As measured, undoped GaP (F-43m) has a band gap of 2.27 eV. With HSE06+D3(BJ), we obtain for a neutral P-on-Ga antisite in zinc-blende GaP (F-43m) (32-atom cell) a theoretical widest gap in the density of states around EF of 0.877 eV and a theoretical energy gap between occupied and unoccupied states of 0.632 eV.
With r2SCAN meta-GGA, we obtain for F substituting for O (site 4 of 8) in HfZrTi2O8 (Pmm2) (1 in 16) a theoretical widest gap in the density of states around EF of 2.846 eV and a theoretical energy gap between occupied and unoccupied states of 0.000 eV.
With PBE+D3(BJ), we obtain for a Pb-for-Al substitution (next to 1 Al and 3 Se) in ordered AlSe₀.₅S₀.₅ (R3m) (1 out of 14) a theoretical widest gap in the density of states around EF of 1.202 eV and a theoretical energy gap between occupied and unoccupied states of 0.000 eV.
Measurements on undoped Na0.5Bi0.5TiO3 (alloy, R3c) find an optical gap of 3.03 eV (ceramic, UV-visible). Calculations on a N-for-O substitution (3-fold site) in sodium bismuth titanate (C2/m) (1 out of 18) with DFT (PBE) yield a theoretical widest gap in the density of states around EF of 2.099 eV and a theoretical energy gap between occupied and unoccupied states of 0.035 eV.
With HSE06@PBE, we obtain for Ba3CdTa2O9 (P-3m1) a theoretical widest gap in the density of states around EF of 5.265 eV and a theoretical energy gap between occupied and unoccupied states of 5.265 eV.
In experiments on undoped MgO (phase not stated), the band gap is 7.8 eV (bulk value, approximate). Calculations on a neutral O-site vacancy in B4 magnesium oxide (36 atoms/cell) with HSE06@PBE yield a theoretical widest gap in the density of states around EF of 2.972 eV and a theoretical energy gap between occupied and unoccupied states of 2.972 eV.
With DFT (PBE), we obtain for a neutral Si-on-Ge antisite (site 3 of 3) in GeSi2 (Cm) (36-atom cell) a theoretical widest gap in the density of states around EF of 0.639 eV and a theoretical energy gap between occupied and unoccupied states of 0.639 eV.
In experiments on undoped CsI (Pm-3m), the band gap is 6.4 eV (host lattice of activated phosphor). Calculations on a Br-for-I substitution in cesium iodide (Fm3̄m) (1 out of 16) with HSE06@PBE yield a theoretical widest gap in the density of states around EF of 4.929 eV and a theoretical energy gap between occupied and unoccupied states of 4.929 eV.
With DFT (PBEsol), we obtain for a neutral O-site vacancy (site 2 of 2) in orthorhombic NaO₄Cl (Cmcm) (36 atoms/cell) a theoretical widest gap in the density of states around EF of 5.323 eV and a theoretical energy gap between occupied and unoccupied states of 5.323 eV.
With DFT (PBE), we obtain for an As-for-Te substitution (next to 3 Sb) in a sheet of BiSbSTe₂ (x_As = 12.5%) (remark: doubtful: the cells may be in different spin or electronic states, so their differences needn't come from the stated change) a theoretical widest gap in the density of states around EF of 0.741 eV.
With r2SCAN meta-GGA, we obtain for a Li-for-Mg substitution in T2-MgAl₂C₂ (1 out of 9) (remark: doubtful: the k-points may have missed a band edge, or a crossing of bands) a theoretical widest gap in the density of states around EF of 2.266 eV.
In experiments on undoped Cu3TaS4 (P-43m), the optical gap is 2.7 eV (at an unstated temperature, by optical absorption). With DFT (PBEsol), we obtain for a P-for-S substitution in sulvanite-type copper tantalum sulfide (1 out of 16) a theoretical widest gap in the density of states around EF of 1.697 eV and a theoretical energy gap between occupied and unoccupied states of 0.000 eV.
With HSE06 hybrid DFT, we obtain for carbon dioxide (P3₁21) a theoretical widest gap in the density of states around EF of 8.418 eV and a theoretical energy gap between occupied and unoccupied states of 8.418 eV.
Calculations on N substituting for O (3-fold site) in Na2CrO4 (Cmcm) (4.17% N) with DFT (PBE) yield a theoretical widest gap in the density of states around EF of 1.668 eV and a theoretical energy gap between occupied and unoccupied states of 0.403 eV.
With HSE03, we obtain for a N-for-O substitution (next to 1 Al, 1 Ga and 2 Sc) in ordered ScGa₀.₅Al₀.₅O₃ (Cm) (1 out of 24) (remark: doubtful) a theoretical widest gap in the density of states around EF of 2.062 eV.
With DFT-LDA, we obtain for HfTi3O8 (Immm) a theoretical widest gap in the density of states around EF of 1.845 eV and a theoretical energy gap between occupied and unoccupied states of 1.845 eV.
With DFT (PBE), we obtain for PbCdPF (P4/nmm) a theoretical widest gap in the density of states around EF of 0.732 eV and a theoretical energy gap between occupied and unoccupied states of 0.732 eV.
Calculations on Bi₂FeAlO₆ (R3) with B3LYP (remark: not the ground state) yield a theoretical widest gap in the density of states around EF of 3.281 eV, a theoretical energy gap between occupied and unoccupied states of 3.281 eV and a maximum site-projected spin moment of 4.127 μB.
Measurements on undoped BN (P-6m2) find an optical gap of 6.04 eV (deep-UV cryogenic micro-photoluminescence of the exciton). Calculations on an Al-for-B substitution (site 1 of 2) in boron nitride (P6̄m2) (1 out of 18) with GFN1-xTB (tight binding) (remark: doubtful: it relaxed to a cell whose proportions differ from the given one's by over 8%) yield a theoretical widest gap in the density of states around EF of 2.003 eV and a theoretical energy gap between occupied and unoccupied states of 2.003 eV.
With AM05, we obtain for hafnium germanate (Cmmm) a theoretical widest gap in the density of states around EF of 1.482 eV and a theoretical energy gap between occupied and unoccupied states of 1.482 eV.
Calculations on LiNbO2 (P63/mmc) with DFT-LDA yield a theoretical widest gap in the density of states around EF of 1.675 eV and a theoretical energy gap between occupied and unoccupied states of 1.675 eV.
Measurements on In5P3As2 (alloy, F-43m) find a band gap of 0.93 eV (film, 4 K, photoluminescence). With r2SCAN meta-GGA, we obtain for In5P3As2 (Imm2) a theoretical widest gap in the density of states around EF of 0.416 eV and a theoretical energy gap between occupied and unoccupied states of 0.416 eV.
Calculations on a Na-for-Li substitution in LiCaIrH₆ (F4̄3m) (1 out of 4) with DFT (PBE) yield a theoretical widest gap in the density of states around EF of 3.381 eV and a theoretical energy gap between occupied and unoccupied states of 3.381 eV.
With HSE06 hybrid DFT, we obtain for a neutral Se-site vacancy in ordered GeS₀.₅Se₀.₂₅Te₀.₂₅ (Pm) (32 atoms/cell) a theoretical widest gap in the density of states around EF of 0.673 eV and a theoretical energy gap between occupied and unoccupied states of 0.673 eV.